rev-vdW-DF2 gives WMoS2Se2 (space group Pm) (+2% biaxial strain in the (001) plane) (remark: doubtful: it includes the strain energy of another functional's geometry) an E$_{strained}$ − E$_{unstrained}$ of 0.697 meV/atom.
DFT (PBEsol) gives RuCoSi$_2$ (space group P4/mmm) an average DOS within approximately ±0.2 eV of the Fermi level of 0.457 states/eV per atom and an average Fermi velocity of 3.888 10⁵ m/s.
r2SCAN meta-GGA predicts that ZrSiO$_4$ (space group P2$_1$/c) has a V/N of 10.0 Å3/atom. In experiments on ZrSiO4 (I41/amd), the volume is 10.99 Å³/atom (diffraction).
DFT (PBEsol) predicts that YSc2N3 (space group P-3m1) has a calculated E$_{gap}$ of 0.00 eV.
rSCAN predicts that Sc$_2$CO (space group R3m) (remark: doubtful: it includes the strain energy of another functional's geometry) has a formation energy of -1.78 eV per atom.
SevenNet-l3i5 (machine-learned potential) gives Pb$_3$In$_2$O$_5$F$_2$ (space group I4/mmm) a V/N of 16.5 Å3/atom.
revPBE+D3(BJ) predicts that a 2D sheet of CdBr$_2$ has an electron affinity (EA) of 3.68 eV.
PBE+D3(BJ) predicts that MgZnCl4 (space group C2/m) (+3.6% biaxial strain in the (100) plane) has a lattice constant a of 11.60 Å, a lattice parameter b of 3.713 Å, a c-axis lattice parameter of 6.422 Å, a mass density of 2.828 g cm⁻³, an average nearest-neighbour interatomic distance of 2.511 Å and a minimum first-shell distance around Mg of 2.530 Å.
BLYP+D3 gives stishovite (SiO$_2$) (space group P4$_2$/mnm) (at 8 GPa) a V/N of 7.9 Å3/atom. Experiment gives SiO2 (P42/mnm) at ambient pressure a volume of 7.79 Å³/atom (diffraction).
DFT (PBEsol) predicts that Fe (space group I4/mmm) has a V/N of 10.2 Å3/atom. In experiments on Fe (Im-3m), the volume is 11.78 Å³/atom (298 K, diffraction).
vdW-DF-cx gives AlIn$_2$GaO$_6$ (space group R3) (on the lattice of ScIn2GaO6) a calculated min. direct gap of 1.317 eV.
GW (G₀W₀@PBE) gives ordered Ga$_{0.5}$Al$_{0.5}$N (space group P3m1) (P3m1 order with 50% unlike pairs) a calculated E$_{gap}$ of 4.05 eV.
DFT (PBE) gives PdTeSe (space group P3m1) an average DOS within approximately ±0.2 eV of the Fermi level of 0.455 states/eV per atom.
SevenNet-0 (machine-learned potential) predicts that CoNiSi$_4$ (space group P4/mmm) (-4.5% biaxial strain in the (001) plane, other dimensions held) has an E$_{strained}$ − E$_{unstrained}$ of 55.87 meV/atom and a mean in-plane stress (negative in compression) of -16.98 GPa.
DFT (PBE) predicts that ZnMnTe$_2$ (space group Pmmm) (+2.25% biaxial strain in the (010) plane, other dimensions held) has an average DOS within approximately ±0.4 eV of the Fermi level of 0.284 states/eV per atom and a largest local magnetic moment (spin contribution) of 4.073 μ_B.
DFT (PBEsol) gives lithiophilite (LiMnPO$_4$) (-3% uniaxial strain along [001]) (remark: not the ground state) a net magnetization of 0.71 μ_B/atom.
MACE-MPA-0 (machine-learned potential) predicts that Pb3ZrTi2O9 (space group Cmmm) has a formation energy of -2.47 eV per atom.
GLLB-SC gives vacancy-ordered double perovskite Cs2PtCl6 (+0.75% biaxial strain parallel to (001)) (remark: doubtful) a CBM effective mass of 1.03 m_0.
optB88-vdW gives W3Mo (space group R-3m) (+2% biaxial strain in the (0001) plane) an average DOS within approximately ±0.2 eV of the Fermi level of 0.525 states/eV per atom and an average Fermi velocity of 7.533 10⁵ m/s.
revTPSS predicts that FeCoNi (space group I4mm) has a net magnetization of 1.71 μ_B/atom. In the lab, Fe0.333Co0.333Ni0.333 (alloy, Fm-3m) shows a saturation moment per atom of 1.702 μB (5 K, SQUID magnetometry).
r2SCAN meta-GGA gives α-quartz-type FePO4 (space group P3121) (remark: not the ground state) a largest local magnetic moment (spin contribution) of 4.107 μ_B. When FePO4 (Pnma) is measured, the ordered moment is 4.15 μB (for Fe, at 2 K, by neutron diffraction, on a powder).
PET-OMat-S (machine-learned potential) gives potarite (PdHg) (space group P4/mmm) (+1.5% biaxial strain in the (001) plane) a lowest zone-center optical phonon frequency (negative if imaginary) of 115.3 cm-1.
r2SCAN meta-GGA gives FeF3 (space group Pm-3m) a V/N of 14.4 Å3/atom. When FeF3 (R-3c) is measured, the volume is 12.98 Å³/atom (diffraction).
DFT (PBEsol) predicts that CsInMo$_2$O$_8$ (space group P$\bar{3}$m1) (remark: doubtful) has a hole effective mass (harmonic mean over directions) of 3.353 m_0.